{"compound": "KPd2O3", "space_group": "R-3m, No. 166", "method": "r2SCAN", "static relative permittivity": 8}
{"compound": "Co3Ir", "space_group": "Pmm2, No. 25", "method": "PBEsol", "spin-resolved e-ph coupling parameter λ (minority spin)": 0.42, "minority-spin transport electron-phonon coupling constant": 0.45}
{"compound": "Cd2ZnSe3", "space_group": "Imm2, No. 44", "method": "r2SCAN and r2SCAN+rVV10", "n (E ∥ a)": 2.547, "refractive index for light polarized along the b axis": 2.558, "nc": 2.556}
{"compound": "Sr2CaF6", "space_group": "Immm, No. 71", "system": "at T = 600 K", "method": "r2SCAN", "a-axis lattice thermal conductivity of a single 100 nm grain [W m⁻¹ K⁻¹]": 2.4, "b-axis κph within one 100 nm crystallite [W m⁻¹ K⁻¹]": 2.1, "c-axis κph within one 100 nm crystallite [W m⁻¹ K⁻¹]": 2.2}
{"compound": "epsilon-Ti2N", "space_group": "P42/mnm, No. 136", "method": "r2SCAN", "zero-point volume expansion [% of volume]": 0.64, "volume V at T = 300 K [Å3/atom]": 12.38, "density ρ at T = 300 K [g/cm^3]": 4.91, "bulk modulus without zero-point or thermal effects [GPa]": 216, "volumetric elastic modulus at 0 K [GPa]": 211, "volumetric elastic modulus at 300 K [GPa]": 209, "observed": "volume 12.37 Å³/atom (diffraction), density 4.913 g/cm³ (X-ray density)"}
{"compound": "BaGaAlO4", "space_group": "C2, No. 5", "method": "r2SCAN", "average self-force constant of Ba [N/m]": 88, "average self-force constant of Ga [N/m]": 395, "average self-force constant of Al [N/m]": 464, "average self-force constant of O [N/m]": 247}
{"compound": "SrZrSe3", "space_group": "Pnma, No. 62", "system": "at T = 300 K", "method": "r2SCAN+rVV10", "a-axis lattice thermal conductivity of a single 100 nm grain [W m⁻¹ K⁻¹]": 0.95, "b-axis κph within one 100 nm crystallite [W m⁻¹ K⁻¹]": 2.5, "c-axis κph within one 100 nm crystallite [W m⁻¹ K⁻¹]": 0.85}
{"compound": "LiCo2O4", "space_group": "C2/c, No. 15", "method": "r2SCAN+U", "calculated Eg [eV]": 1.5}
{"compound": "Fe2CoGe", "space_group": "F-43m, No. 216", "system": "at T = 300 K", "method": "r2SCAN", "remark": "metallic, and in good metals electrons carry most of the heat; the lattice part leaves out scattering by electrons, so may be too high", "carrier thermal conductivity LσT at 300 K calculated with PBEsol [W m⁻¹ K⁻¹]": 56, "phononic part of the thermal conductivity [W m⁻¹ K⁻¹]": 17, "κL (isotopically pure) [W m⁻¹ K⁻¹]": 17, "κL at 100 nm grain size [W m⁻¹ K⁻¹]": 14, "lattice thermal diffusivity [mm²/s]": 5.1, "isochoric volumetric heat capacity [MJ/(m³ K)]": 3.29, "Cv-weighted anharmonic phonon linewidth as % of frequency": 0.84}
{"compound": "MgScRhO4", "space_group": "Imma, No. 74", "system": "electron transport", "method": "r2SCAN + SOC", "thermopower at 900 K for a doping level of 1e+18 cm⁻³ [μV K⁻¹]": -692, "thermopower at 900 K for a doping level of 1e+19 cm⁻³ [μV K⁻¹]": -496, "thermopower at 900 K for a doping level of 1e+20 cm⁻³ [μV K⁻¹]": -309, "thermopower at 900 K for a doping level of 1e+21 cm⁻³ [μV K⁻¹]": -153}
{"compound": "SrMg2Pt", "space_group": "Cmcm", "method": "r2SCAN", "max. phonon frequency [cm⁻¹]": 281, "average phonon wavenumber [cm⁻¹]": 148, "Debye temperature from the mean lattice vibrational frequency [K]": 284, "largest phonon band gap [cm⁻¹]": 33, "energy of zero-point lattice vibrations [meV per atom]": 27.6, "specific heat at constant volume at 298 K [J/(g K)]": 0.286}
{"compound": "NH4V(NH3)O(PO4)", "space_group": "P21, No. 4", "method": "r2SCAN+U+rVV10 and HSE06", "max. polar LO freq. [cm⁻¹]": 3502}